Computed values

Task: estimate the HSE06 result for Cl incorporated on the O sublattice in orthorhombic LaAuOS (space group Cmme) (substitution level 1/8).
Answer: calculated widest gap near the Fermi level 1.523 eV and calculated gap between filled and empty levels 0.000 eV

Task: estimate the PBEsol+D3(BJ) result for a neutral As vacancy (4-fold site) in NaBe4As3 (space group R-3m) (32-atom cell).
Answer: calculated widest gap near the Fermi level 0.259 eV and calculated gap between filled and empty levels 0.000 eV

Task: estimate the HSE06 result for triclinic CsSnGaF6 (space group P1).
Answer: calculated widest gap near the Fermi level 5.562 eV and calculated gap between filled and empty levels 5.562 eV

Task: estimate the r2SCAN result for a neutral Rb vacancy in CsRbTl2I4 (space group P2/m) (32-atom cell).
Answer: calculated widest gap near the Fermi level 3.377 eV and calculated gap between filled and empty levels 0.000 eV

Task: estimate the HISS result for neutral interstitial B in rhombohedral PbB2ZrO6 (space group R-3) (cell size N_atoms = 30).
Answer: calculated widest gap near the Fermi level 3.501 eV, calculated gap between filled and empty levels 1.572 eV, net spin moment of the cell 1 μB and largest spin moment on one atom 0.123 μB

Task: estimate the HSE06 result for Ge incorporated on the Cu sublattice in 2H delafossite CuAlO2 (substitution level 1/8).
Answer: calculated widest gap near the Fermi level 0.857 eV and calculated gap between filled and empty levels 0.000 eV

Task: estimate the PBEsol result for Sb substituting for Sn in SnSi4 (space group C2/m) (1 in 6).
Answer: calculated widest gap near the Fermi level 0.245 eV and calculated gap between filled and empty levels 0.000 eV

Task: estimate the r²SCAN0 result for P substituting for O in wurtzite BeO (space group P63mc) (4.17% P).
Answer: calculated widest gap near the Fermi level 5.694 eV, calculated gap between filled and empty levels 0.000 eV, net spin moment of the cell 1 μB and largest spin moment on one atom 0.355 μB
Experimentally, undoped BeO (P63mc) has a band gap of 10.6 eV.

Task: estimate the PBEsol result for Sb incorporated on the S sublattice (site 3 of 3) in orthorhombic ordered W0.5Mo0.5S1.5Se0.5 (space group Pmc2_1) (substitution level 1/12) (remark: doubtful: the moment doesn't fit the electron count, so bands are partly filled on this k-mesh).
Answer: calculated widest gap near the Fermi level 0.808 eV and calculated gap between filled and empty levels 0.000 eV

Task: estimate the r²SCAN+D3(BJ) result for Ru substituting for Ta (site 2 of 2) in Bi4Ta2O11 (space group P-1) (1 in 4) (remark: doubtful).
Answer: calculated widest gap near the Fermi level 1.111 eV

Task: estimate the r²SCAN+rVV10 result for W incorporated on the Bi sublattice in hexagonal Bi2Ge3O9 (space group P6_3/m) (substitution level 1/4).
Answer: calculated widest gap near the Fermi level 1.914 eV and calculated gap between filled and empty levels 1.020 eV

Q: What does HSE06 give for Pb incorporated on the Sb sublattice (next to 1 Co, 1 Rh and 2 Sb) in rhombohedral RhCo3Sb12 (space group R-3) (substitution level 1/24)?
A: The calculated widest gap near the Fermi level is 0.382 eV and the calculated gap between filled and empty levels is 0.000 eV.

Task: estimate the HSE06 result for neutral O in an interstitial position in cubic Rb2TiF6 (space group Fm-3m) (cell size N_atoms = 36).
Answer: calculated widest gap near the Fermi level 5.316 eV and calculated gap between filled and empty levels 5.316 eV

Task: estimate the TASK result for monoclinic KTeOF3 (space group P2_1).
Answer: calculated widest gap near the Fermi level 5.654 eV and calculated gap between filled and empty levels 5.654 eV

Task: estimate the HSE06 result for Se substituting for O (next to 1 Te) in gamma-TeO2 (space group P212121) (1 in 16).
Answer: calculated widest gap near the Fermi level 3.531 eV and calculated gap between filled and empty levels 3.531 eV
Experiment gives undoped TeO2 (amorphous) an optical gap of 3.37 eV.

Task: estimate the SCAN+rVV10 result for P incorporated on the Si sublattice (site 3 of 5) in orthorhombic ordered Si0.5Ge0.5 (space group Pmm2) (substitution level 1/16).
Answer: calculated widest gap near the Fermi level 0.621 eV and calculated gap between filled and empty levels 0.000 eV
In experiments on Si0.5Ge0.5 (alloy, amorphous), the optical gap is 1.43 eV (film, hydrogenated a-Si,Ge:H, about 50 at.% Ge, magnetron sputtered, Tauc plot).

Q: What does HSE06+SOC give for GaAl6As7 (space group R3)?
A: The calculated widest gap near the Fermi level is 2.054 eV and the calculated gap between filled and empty levels is 2.054 eV.

Task: estimate the r2SCAN result for a neutral Mg-site vacancy in orthorhombic Mg2GeO4 (space group Pbam) (cell size N_atoms = 28) (remark: doubtful: this method may have relaxed the cell to another structure than the given one).
Answer: calculated widest gap near the Fermi level 3.363 eV and calculated gap between filled and empty levels 0.304 eV
As measured, Mg2GeO4 (spinel, Fd-3m) has an optical gap of 5.1 eV (film, spectroscopic ellipsometry).

Task: estimate the PBEsol result for Cd incorporated on the Mo sublattice (site 2 of 2) in monoclinic Zn3Mo2O9 (space group P2_1/m) (substitution level 1/4).
Answer: calculated widest gap near the Fermi level 2.473 eV and calculated gap between filled and empty levels 0.062 eV

Q: What does HSE06 give for trigonal GeSi5C5Sn (space group P3)?
A: The calculated widest gap near the Fermi level is 2.558 eV and the calculated gap between filled and empty levels is 2.558 eV.

Q: What does HSE06 give for tetragonal GaSb (space group P4_2/mnm)?
A: The calculated widest gap near the Fermi level is 0.708 eV and the calculated gap between filled and empty levels is 0.708 eV.
As measured, GaSb (F-43m) has a band gap of 0.8 eV (80 K, optical absorption edge).

Q: What does revPBE0 give for monoclinic ordered CdSe0.75Te0.25 (space group Pc)?
A: The calculated widest gap near the Fermi level is 2.185 eV and the calculated gap between filled and empty levels is 2.185 eV.

Task: estimate the DD-PBE0 result for a neutral Cd-on-Zn antisite defect in trigonal BeCdZnTe3 (space group P3m1) (cell size N_atoms = 24).
Answer: calculated widest gap near the Fermi level 1.911 eV and calculated gap between filled and empty levels 1.911 eV

Task: estimate the HSE06 result for a neutral As-site vacancy (site 2 of 3) in rhombohedral GaAl6P4As3 (space group R3m) (cell size N_atoms = 42).
Answer: calculated widest gap near the Fermi level 0.938 eV, calculated gap between filled and empty levels 0.000 eV and largest spin moment on one atom 0.070 μB

Q: What does DD-r²SCANH give for Ge incorporated on the Si sublattice in wurtzite-stannite Ag2ZnSiS4 (substitution level 1/4)?
A: The calculated widest gap near the Fermi level is 2.808 eV and the calculated gap between filled and empty levels is 2.808 eV.
When undoped Ag2ZnSiS4 (Pc) is measured, the optical gap is 3.28 eV.

Task: estimate the HSE06 result for Cu incorporated on the Nb sublattice in fergusonite YNbO4 (substitution level 1/4).
Answer: calculated widest gap near the Fermi level 3.137 eV and calculated gap between filled and empty levels 1.662 eV
In the lab, undoped YNbO4 (monoclinic fergusonite, C2/c) shows a band gap of 4.55 eV (powder, UV-vis diffuse reflectance).

Q: What does DD-r²SCANH give for Ta incorporated on the Ga sublattice (site 2 of 2) in α′-Ga2S3 (space group Cc) (substitution level 1/12) (remark: doubtful)?
A: The calculated widest gap near the Fermi level is 1.886 eV.
As measured, undoped Ga2S3 (Cc) has a band gap of 3.2 eV.

Task: estimate the B1WC result for Nb incorporated on the Ca sublattice in cubic CaF2 (space group Fm-3m) (substitution level 1/8).
Answer: calculated widest gap near the Fermi level 6.548 eV, calculated gap between filled and empty levels 1.164 eV, net spin moment of the cell 1 μB and largest spin moment on one atom 0.773 μB
Measurements on undoped CaF2 (Fm-3m) find a band gap of 11.8 eV.

Task: estimate the AM05 result for Hg substituting for Ga (site 1 of 2) in Cs3GaP2 (space group P21/c) (1 in 8).
Answer: calculated widest gap near the Fermi level 0.767 eV and calculated gap between filled and empty levels 0.000 eV

Task: estimate the HSE06 result for a neutral Ga-site vacancy (site 4 of 5) in monoclinic ordered Ga0.875Al0.125As0.25Sb0.75 (space group Cm) (cell size N_atoms = 32).
Answer: calculated widest gap near the Fermi level 0.427 eV and calculated gap between filled and empty levels 0.000 eV

Task: estimate the LC-ωPBE result for a neutral As-site vacancy in tetragonal Sr4As2Te (space group I4_1/amd) (cell size N_atoms = 28) (remark: doubtful).
Answer: calculated widest gap near the Fermi level 3.435 eV and calculated gap between filled and empty levels 3.435 eV

Task: estimate the r2SCAN result for tetragonal Tl2TiFCl4 (space group P4/mmm) (remark: doubtful).
Answer: calculated widest gap near the Fermi level 1.561 eV and calculated gap between filled and empty levels 0.480 eV